Simulation summary

With rVV10, we obtain for trigonal NiTeS (space group P3m1, trigonal) a V/N of 20 Å³/atom.

With r²SCAN, we obtain for monoclinic Al2In3N3P2 (space group Cm, monoclinic) a V/N of 17 Å³/atom.

Calculations on Ba4GeTeBr2 (space group P2/m) with SG4 yield a V/N of 39 Å³/atom.

Measurements on PuRb2Cl6 (P63mc) find a volume of 31.11 Å³/atom (diffraction). Calculations on trigonal PuRb2Cl6 (space group P-3m1, trigonal) with GGA-PBEsol yield a V/N of 30 Å³/atom.

Calculations on orthorhombic CoNb5 (space group Cmmm, orthorhombic) with GGA-PBEsol yield a V/N of 16 Å³/atom.

With r²SCAN, we obtain for orthorhombic Ga2RuCa (space group Pnma, orthorhombic) a V/N of 19 Å³/atom.

Calculations on rhombohedral ZnCd4Se2Te3 (space group R3m, rhombohedral) with Stillinger-Weber (force field) yield a V/N of 30 Å³/atom.

Calculations on EuCd2Sb2 (space group P-3m1) with GGA-PBEsol yield a V/N of 28 Å³/atom.

With PET-OMat-S (machine-learned potential), we obtain for cubic GaAl3Ni4Mn4Nb4 (space group P-43m, cubic) a V/N of 14 Å³/atom.

With HSE06, we obtain for CaHfO3 (space group R-3) a V/N of 14 Å³/atom.

With GGA-PBEsol, we obtain for CdSr2Ca2O5 (space group Cm) a V/N of 15 Å³/atom.

With MACE-MPA-0 (machine-learned potential), we obtain for YNi2SiP (space group I4mm) a V/N of 15 Å³/atom.

Calculations on monoclinic Mo3S3SeTe2 (space group Cm, monoclinic) with r²SCAN+D3(BJ) yield a V/N of 21 Å³/atom.

Measurements on In2Te5 (C2/c) find a volume of 35.19 Å³/atom (diffraction). With HSE06+D3, we obtain for In2Te5 (space group Cmc21) a V/N of 36 Å³/atom.

Calculations on Ti4NiPt3Ge4 (space group P-43m) with r²SCAN yield a V/N of 17 Å³/atom.

With GGA-PBEsol, we obtain for tetragonal Rh2Ta (space group I41/amd, tetragonal) a V/N of 15 Å³/atom.